Q: What does r2SCAN+rVV10 give for orthorhombic SrCaZnSbAs (Cmc2₁) (remark: without LO-TO splitting)?
A: The highest-frequency Γ mode without LO–TO splitting is 255 cm⁻¹.

Q: What does r2SCAN+U give for cubic MnNbF₆ (Fm3̄m) (remark: has imaginary modes; without LO-TO splitting)?
A: The highest-frequency Γ mode without LO–TO splitting is 653 cm⁻¹.

Q: What does r2SCAN+U give for monoclinic CsMoP₂O₇ (P2₁/c) (remark: without LO-TO splitting)?
A: The highest-frequency Γ mode without LO–TO splitting is 1248 cm⁻¹.

Q: What does r2SCAN+U give for triclinic Ti₂VO₃(PO₄) (P1) (remark: without LO-TO splitting)?
A: The highest-frequency Γ mode without LO–TO splitting is 1093 cm⁻¹.

Q: What does r2SCAN+U give for monoclinic CaTiW(PO₄)₃ (Cc) (remark: without LO-TO splitting)?
A: The highest-frequency Γ mode without LO–TO splitting is 1225 cm⁻¹.

Task: estimate the r2SCAN meta-GGA result for CaAl2SiN4 (Pmn21) (remark: without LO-TO splitting).
Answer: highest-frequency Γ mode without LO–TO splitting 921 cm⁻¹

Q: What does r2SCAN+U give for triclinic Y₅V₂O₁₂ (P1̄) (remark: has imaginary modes; without LO-TO splitting)?
A: The highest-frequency Γ mode without LO–TO splitting is 752 cm⁻¹.

Task: estimate the r2SCAN meta-GGA result for hexagonal BaCa₂Y₆O₁₂ (P6̄) (remark: without LO-TO splitting).
Answer: highest-frequency Γ mode without LO–TO splitting 620 cm⁻¹

Task: estimate the r2SCAN meta-GGA result for TiRuRhAl (F-43m) (remark: without LO-TO splitting).
Answer: highest-frequency Γ mode without LO–TO splitting 324 cm⁻¹

Q: What does r2SCAN meta-GGA give for trigonal NaDy(SO₄)₂·H₂O (P3₁21) (remark: has imaginary modes; without LO-TO splitting)?
A: The highest-frequency Γ mode without LO–TO splitting is 3806 cm⁻¹.

Task: estimate the r2SCAN+rVV10 result for rhombohedral Cs₄SrSn₃Se₉ (R3) (remark: without LO-TO splitting).
Answer: highest-frequency Γ mode without LO–TO splitting 261 cm⁻¹

Q: What does r2SCAN+U give for monoclinic Ag₂MnF₆ (C2/m) (remark: has imaginary modes; without LO-TO splitting)?
A: The highest-frequency Γ mode without LO–TO splitting is 583 cm⁻¹.

Q: What does r2SCAN+U give for monoclinic LiVO₂ (C2/m) (remark: without LO-TO splitting)?
A: The highest-frequency Γ mode without LO–TO splitting is 595 cm⁻¹.

Task: estimate the r2SCAN+rVV10 result for rhombohedral KNdTe₂ (R3̄m) (remark: without LO-TO splitting).
Answer: highest-frequency Γ mode without LO–TO splitting 151 cm⁻¹

Q: What does r2SCAN+rVV10 give for orthorhombic C₆H₈N₂NiO₄S (Cmcm) (remark: without LO-TO splitting)?
A: The highest-frequency Γ mode without LO–TO splitting is 3496 cm⁻¹.

Q: What does r2SCAN meta-GGA give for monoclinic CaP₂ (P2₁/c) (remark: without LO-TO splitting)?
A: The highest-frequency Γ mode without LO–TO splitting is 439 cm⁻¹.

Task: estimate the r2SCAN meta-GGA result for hexagonal RbCd(CO₃)F (P6̄c2) (remark: without LO-TO splitting).
Answer: highest-frequency Γ mode without LO–TO splitting 1436 cm⁻¹
Experimentally, RbCd(CO3)F (P-6m2) has a highest zone-centre phonon of 1442 cm⁻¹ (powder, FTIR absorption in KBr).

Q: What does r2SCAN meta-GGA give for cubic CuIn₅S₈ (F4̄3m) (remark: without LO-TO splitting)?
A: The highest-frequency Γ mode without LO–TO splitting is 361 cm⁻¹.
In experiments on CuIn5S8 (thiospinel, F-43m), the highest zone-centre phonon is 360 cm⁻¹ (film, 300 K, Raman).

Task: estimate the r2SCAN meta-GGA result for tetragonal AgGaGeS₄ (I4̄) (remark: without LO-TO splitting).
Answer: highest-frequency Γ mode without LO–TO splitting 391 cm⁻¹

Q: What does r2SCAN meta-GGA give for K2PbBe2F8 (R-3m) (remark: has imaginary modes; without LO-TO splitting)?
A: The highest-frequency Γ mode without LO–TO splitting is 857 cm⁻¹.

Q: What does r2SCAN meta-GGA give for SrCa2Ti2O7 (I4/mmm) (remark: without LO-TO splitting)?
A: The highest-frequency Γ mode without LO–TO splitting is 710 cm⁻¹.

Q: What does r2SCAN meta-GGA give for TmTl3 (Pm-3m) (remark: without LO-TO splitting)?
A: The highest-frequency Γ mode without LO–TO splitting is 104 cm⁻¹.

Task: estimate the r2SCAN meta-GGA result for tetragonal Cu₂MnSiS₄ (I4̄2m) (remark: without LO-TO splitting).
Answer: highest-frequency Γ mode without LO–TO splitting 497 cm⁻¹

Task: estimate the r2SCAN+U result for trigonal TiTaMoO₆ (P3̄1c) (remark: has imaginary modes; without LO-TO splitting).
Answer: highest-frequency Γ mode without LO–TO splitting 755 cm⁻¹

Task: estimate the r2SCAN+rVV10 result for α-Bi₂O₂(SeO₃) (remark: without LO-TO splitting).
Answer: highest-frequency Γ mode without LO–TO splitting 817 cm⁻¹

Q: What does r2SCAN+U give for GaVO3 (Cmcm) (remark: without LO-TO splitting)?
A: The highest-frequency Γ mode without LO–TO splitting is 745 cm⁻¹.

Q: What does r2SCAN+U give for paramontroseite VO₂ (Pnma) (remark: without LO-TO splitting)?
A: The highest-frequency Γ mode without LO–TO splitting is 818 cm⁻¹.
Measurements on VO2 (low-temperature phase, P21/c) find a highest zone-centre phonon of 710 cm⁻¹ (infrared-active, E perpendicular to a_m, infrared spectroscopy).

Task: estimate the r2SCAN meta-GGA result for hexagonal CoRu₃ (P6̄m2) (remark: without LO-TO splitting).
Answer: highest-frequency Γ mode without LO–TO splitting 271 cm⁻¹

Task: estimate the r2SCAN meta-GGA result for TiSi2O6 (C2/c) (remark: without LO-TO splitting).
Answer: highest-frequency Γ mode without LO–TO splitting 1133 cm⁻¹

Q: What does r2SCAN meta-GGA give for Ca3P6O6N8 (P-3) (remark: without LO-TO splitting)?
A: The highest-frequency Γ mode without LO–TO splitting is 1240 cm⁻¹.

Q: What does r2SCAN+U give for rhombohedral SrNiTi(PO₄)₃ (R3) (remark: has imaginary modes; without LO-TO splitting)?
A: The highest-frequency Γ mode without LO–TO splitting is 1185 cm⁻¹.

Q: What does r2SCAN+U give for CrF3 (R-3c) (remark: without LO-TO splitting)?
A: The highest-frequency Γ mode without LO–TO splitting is 643 cm⁻¹.